Computed values

With HSE06, we obtain for a (100)-oriented Pt₂Ni surface (I4/mmm) (slab thickness = 6.8 Å) a work function of 4.66 eV.
Calculations on an Al substitutional on Pt (Al_Pt) (site 1 of 5) in Pt₁₂InSn₃ (P4/mmm) (1-in-24 replacement) with PET-OMat-S (machine-learned potential) yield a substitution energy of -0.77 eV.
With SevenNet-0 (machine-learned potential), we obtain for K₂IrBr₆ (C2/m) (remark: doubtful: the cell is unstable against strain in DFT) an arithmetic mean of the Voigt and Reuss shear moduli of 1.82 GPa, a Young's modulus (Voigt–Reuss–Hill average) of 5.11 GPa, an isotropic Poisson ratio (VRH) of 0.408, a longitudinal wave speed c_L in a polycrystal of 1.687 km s⁻¹, an aggregate shear-wave velocity V_S of 0.663 km s⁻¹ and a Θ_D (elastic) of 69.41 K.
With HSE03, we obtain for a (110)-oriented FePt₄Zn surface (P4/mmm) (slab thickness = 5.8 Å) an electronic DOS in a window of about ±0.2 eV centered on the Fermi energy of 0.467 states/eV per atom, a spin polarization near E_F of -20.58 % and a maximum atom-resolved spin moment of 3.760 μ_B.
With rev-vdW-DF2, we obtain for TiSe₃ (P2₁/m) a volume of 21.4 A^3/atom.
Calculations on Cd substituting for Zn in CuZnRhO4 (Imma) (1 in 4) with LDA yield an electronic DOS in a window of about ±0.4 eV centered on the Fermi energy of 0.622 states/eV per atom.
Calculations on a (112̄0)-oriented NaInSe₂ surface (R3̄m) (slab thickness = 6.0 Å) with PBEsol yield a surface energy γ of 0.49 J/m².
With HSE06, we obtain for a W substitutional on Ta (W_Ta) in 1:2 ordered perovskite Ba₃CaTa₂O₉ (1-in-6 replacement) a calculated width of the largest electronic gap close to E_F of 3.136 eV, a calculated gap between the highest occupied and lowest unoccupied levels of 1.381 eV, a total magnetization of the cell of 1 μ_B and a maximum atom-resolved spin moment of 0.449 μ_B.
With SCAN+rVV10, we obtain for Sn substituting for Ge in Cr3Ge (Pm-3n) (1 in 8) (remark: doubtful: it includes the strain energy of another functional's geometry) a substitution energy of 1.88 eV.
Calculations on the (100) surface of BaAgSi (Immm) (4.5 Å film) with BLYP (remark: doubtful: it includes the strain energy of another functional's geometry) yield a surface energy γ of 0.51 J/m².
Calculations on a (110)-oriented ordered Mg₀.₅Hg₀.₅Te surface (I4̄2d) (slab thickness = 9.1 Å) with HSE06 yield a mean nearest-neighbour (NN) spacing of 2.759 Å, a slab thickness between the outermost nuclei of 7.428 Å and a shortest interatomic distance of 2.736 Å.
With optB88-vdW, we obtain for a Ge substitutional on In (Ge_In) in ordered Nb₂In₀.₅Ga₀.₅B (P6̄m2) (1-in-4 replacement) an electronic DOS in a window of about ±0.4 eV centered on the Fermi energy of 0.344 states/eV per atom.
With PBEsol, we obtain for a (110)-oriented MgFeRhPt surface (F4̄3m) (slab thickness = 6.4 Å) a surface energy γ of 1.73 J/m².
With HSE06, we obtain for a (010)-oriented Sr₂Pt₂InSn₃ surface (Cm) (slab thickness = 11.1 Å) (remark: doubtful: it includes the strain energy of another functional's geometry) a surface energy γ of 0.90 J/m².
With MS-B86bl, we obtain for CsCO (I4/mmm) a volume of 23.5 A^3/atom.
Calculations on an As substitutional on Te (As_Te) (next to 6 Li and 3 Na) in NaLiTe (P6̄2m) (1-in-9 replacement) with HSE06 yield a calculated width of the largest electronic gap close to E_F of 2.230 eV, a total magnetization of the cell of 1 μ_B and a maximum atom-resolved spin moment of 0.281 μ_B.
With GW (G0W0 from PBEsol), we obtain for a freestanding sheet of ordered GeSe₀.₇₅Te₀.₂₅ (P2₁/m) (number of layers: 2) a calculated electronic band gap of 1.58 eV.
Calculations on a neutral Ga-on-Cu antisite (5-fold site) in Ca2Cu3ZnGa4 (P-4m2) (30-atom cell) with r2SCAN+D3(BJ)-ATM+SOC yield an electronic DOS in a window of about ±0.4 eV centered on the Fermi energy of 0.369 states/eV per atom.
Calculations on a neutral Pt vacancy in Pt2CuAl (Pmmm) (32-atom cell) with r2SCAN yield an electronic DOS in a window of about ±0.4 eV centered on the Fermi energy of 0.253 states/eV per atom.
Calculations on Mg₄In₄Sn (I4/mmm) with PBEsol yield a volume of 23.2 A^3/atom.
Calculations on Y substituting for Lu in M-type LuTaO4 (C2/c) (1 in 4) with LDA (remark: doubtful: it includes the strain energy of another functional's geometry) yield a substitution energy of -0.31 eV.
With HSE06, we obtain for ordered Hf₁.₅Zr₃Ti₁.₅FeSe₂ (P31m) a calculated electronic band gap of 0.00 eV.
With r2SCAN, we obtain for a (112̄0)-oriented Ba₂AuCu surface (R3m) (slab thickness = 6.8 Å) a mean nearest-neighbour (NN) spacing of 2.922 Å, a slab thickness between the outermost nuclei of 4.525 Å and a shortest interatomic distance of 2.557 Å.
With HSE06, we obtain for a Mg substitutional on Ti (Mg_Ti) (next to 4 Co, 1 Ir and 9 Ti) in Ti₄IrCo (P4/mmm) (1-in-16 replacement) a substitution energy of 1.41 eV.
Measurements on bulk CaTaNO2 (orthorhombic perovskite, Pnma) find a band gap of 2.4 eV (powder, diffuse reflectance). With HSE06, we obtain for a (100)-oriented CaTaNO₂ surface (I4/mcm) (slab thickness = 10.9 Å) a calculated minimum vertical band gap of 2.902 eV.
Calculations on a neutral As antisite on the Ga site (As_Ga) (site 1 of 4) in Ga₃NAs₂ (Pmm2) (24-atom host supercell, chemical potentials taken from the elemental phases) with PBEsol yield a formation enthalpy of 1.33 eV.
Calculations on a neutral Al monovacancy (V_Al) (site 5 of 5) in La₂AgAl₇ (P4̄m2) (30-atom host supercell, chemical potentials taken from the elemental phases) with PET-OMat-S (machine-learned potential) yield a formation enthalpy of 0.89 eV.
Calculations on a C substitutional on N (C_N) (site 1 of 4) in Sc₆GaN₇ (I4/mmm) (14.3% C-doped) with LDA (remark: doubtful) yield a total magnetization of the cell of 0.101 μ_B and a maximum atom-resolved spin moment of 0.034 μ_B.
Calculations on a (001)-oriented ordered InP₀.₅Sb₀.₅ surface (P2₁/m) (slab thickness = 10.8 Å) with MS0 yield an electronic DOS in a window of about ±0.2 eV centered on the Fermi energy of 0.378 states/eV per atom.
Calculations on a thin film exposing the (001) face of TaV₅W₆ (parent-cubic {110} orientation, thickness of about 13 Å, with replacement of the outermost vanadium by niobium) with PBEsol yield a work function of 4.78 eV.
Calculations on a Bi substitutional on Mn (Bi_Mn) in FrMnCl₃ (P6₃/mmc) (1-in-6 replacement) with rSCAN yield a total magnetization of the cell of 24 μ_B and a maximum atom-resolved spin moment of 4.509 μ_B.
With BEEF-vdW, we obtain for a Zn substitutional on Ga (Zn_Ga) (site 1 of 3) in ordered In₀.₅Ga₀.₃₇₅Al₀.₁₂₅Sb (Pm) (1-in-6 replacement) (remark: doubtful: it includes the strain energy of another functional's geometry) a substitution energy of 0.29 eV.